Simulation summary

rutile titanium dioxide ((001)-plane biaxial strain: -0.75%) was studied in GW (G0W0@PBE), where its computed band gap equals 3.15 eV. As measured, unstrained TiO2 (rutile, P42/mnm) has a band gap of 3.0 eV (bulk).
Within DFT (PBEsol), CsF2Na (space group P4/mmm) (remark: without LO-TO splitting) is found to have a top optical phonon of 253 cm-1.
Within DFT (LDA), Cd2SSe (space group R3m) is found to have a hole mass (harmonic mean over directions) of 0.171 m_e.
Within DFT (PBE), GeRh6Si (space group P4/mmm) is found to have a density of states within about 0.2 eV of the Fermi level of 1.160 states/eV per atom.
In4P3Sb (space group P-43m) ((001)-plane biaxial strain: +2.4%) was studied in DFT (LDA), where its computed band gap equals 0.00 eV.
Cd3Ga2Pt3 (space group Pmm2) ([001] axis strained uniaxially by +0.8%) was studied in DFT (PBE), where its lattice constant a equals 4.181 Å, its lattice constant b equals 7.252 Å, its density equals 11.86 g/cm³, its mean distance to the nearest neighbour equals 2.626 Å, its shortest distance from Ga to its first shell of neighbours equals 2.430 Å and its longest distance from Ga to its first shell of neighbours equals 2.931 Å.
Pb3S5Sn2 (space group C2/m) was studied in DFT (LDA) (remark: doubtful: it includes the strain energy of another functional's geometry), where its energy of formation equals -0.56 eV/atom.
chalcopyrite copper aluminum disulfide was studied in PW91, where its mean electron mass equals 0.21 m_e. As measured, it has an electron mass of 0.12 m_e (single crystal, exciton reflectivity analysis).
AuIn (space group P4/mmm) was studied in DFT (PBEsol), where its volume equals 20.0 Å³/atom.
Hf3Se5Te3Zr (space group Pm) ((001)-plane biaxial strain: -1.5%) was studied in PBE+D3(BJ), where its energy relative to the unstrained cell equals 3.902 meV/atom and its mean in-plane stress, positive in tension equals -1.619 GPa.
MoRu (space group R-3m) (with the lattice vectors of TaRu) was studied in DFT (PBEsol), where its density of states within about 0.2 eV of the Fermi level equals 1.236 states/eV per atom and its mean Fermi velocity equals 4.984 10⁵ m/s.
AlCu2In (space group P2/m) was studied in DFT (PBE), where its transverse speed of sound in a polycrystal equals 1.661 km/s and its elastic Debye temperature equals 219.9 K.
Within HSE06@PBE, a two-dimensional (2D) nanosheet of Bi2Sb4Te9 is found to have a computed band gap of 1.10 eV.
lead metastannate (space group P4mm) was studied in GW (G0W0@PBE), where its computed smallest direct gap equals 3.337 eV. As measured, PbSnO3 (Fd-3m) has a band gap of 2.8 eV (powder, UV-vis diffuse reflectance).
Within SevenNet-l3i5+D3(BJ) (machine-learned potential), GaIn5SSe5 (space group P3m1) ([1-100] axis strained uniaxially by +3%) is found to have a volume of 28.6 Å³/atom.
orthorhombic lanthanum scandate (space group Pnma) ((001) biaxial strain, ε∥ = +2.4%, ε⊥ = 0) was studied in DFT (PBE), where its computed smallest direct gap equals 3.922 eV. Experiment gives unstrained LaScO3 (Pnma) a band gap of 6.0 eV (onset of optical conductivity).
Within DFT (PBEsol), InN2Sc (space group Cm) (remark: doubtful: it includes the strain energy of another functional's geometry) is found to have an energy of formation of -0.94 eV/atom.
Within DFT (PBE), Ga3InP4 (space group P3m1) is found to have a computed band gap of 0.80 eV.
LaNaO6Zr2 (space group Amm2) was studied in SevenNet-0 (machine-learned potential), where its volume equals 14.6 Å³/atom.
Within PBE+SOC, AgGa2LiSi2 (space group P-3m1) is found to have a density of states within about 0.2 eV of the Fermi level of 0.205 states/eV per atom.
Within PET-MAD-S 1.6 (machine-learned potential), Al2SbAs (space group P-4m2) is found to have a bulk modulus of 58 GPa.
Ge9Si (space group I-4m2) (+2.25% [100]/[001] shear strain) was studied in r2SCANh (remark: doubtful: the step to a band edge, which was taken from another method's bands, may not hold here), where its computed band gap equals 0.72 eV.
LuInGa2O6 (space group R3) (+0.8% biaxial strain in the (0001) plane) was studied in PBEsol+D3 (remark: doubtful), where its hole mass (harmonic mean over directions) equals 3.024 m_e.
C3Ge2Pb5 (space group P3m1) (P = 0.5 GPa) was studied in DFT (r2SCAN) (remark: doubtful), where its longest distance from Pb to its first shell of neighbours equals 3.725 Å.
IrCo3 (space group Cmc21) (+1.6% biaxial strain in the (001) plane) was studied in PET-OMat-S (machine-learned potential), where its energy relative to the unstrained cell equals 6.418 meV/atom and its mean in-plane stress, positive in tension equals 5.355 GPa.
CrReCo2P2 (space group Pmn21) was studied in PET-OMat-S (machine-learned potential) (remark: without LO-TO splitting), where its top optical phonon equals 442 cm-1.
Ag5AsS4 (space group Cmc21) was studied in MACE-MPA-0 (machine-learned potential), where its bulk modulus equals 20 GPa.
Within HSE06@PBE, HfO6PbSnSr (space group Pmmm) (P = 6 GPa) is found to have a computed smallest direct gap of 4.744 eV.
Cl4CuIn (space group Cmmm) (P = 6 GPa) was studied in DFT (PBEsol), where its computed smallest direct gap equals 0.396 eV.
Within DFT (PBEsol), LiCuAl2 (space group Fm-3m) (on the lattice of LiPdAl2) is found to have a density of states within about 0.2 eV of the Fermi level of 0.231 states/eV per atom and a mean Fermi velocity of 8.918 10⁵ m/s.
Ag3In2Zr3 (space group Pmm2) was studied in PET-OMat-S (machine-learned potential) (remark: doubtful: it relaxed to a cell whose proportions differ from the given one's by over 8%), where its shear modulus (Hill average) equals 20.19 GPa and its Young's modulus (Hill average) equals 55.89 GPa.
SbBa3 (space group Fm-3m) was studied in PBE+D3(BJ), where its density of states within about 0.2 eV of the Fermi level equals 1.526 states/eV per atom and its mean Fermi velocity equals 3.131 10⁵ m/s.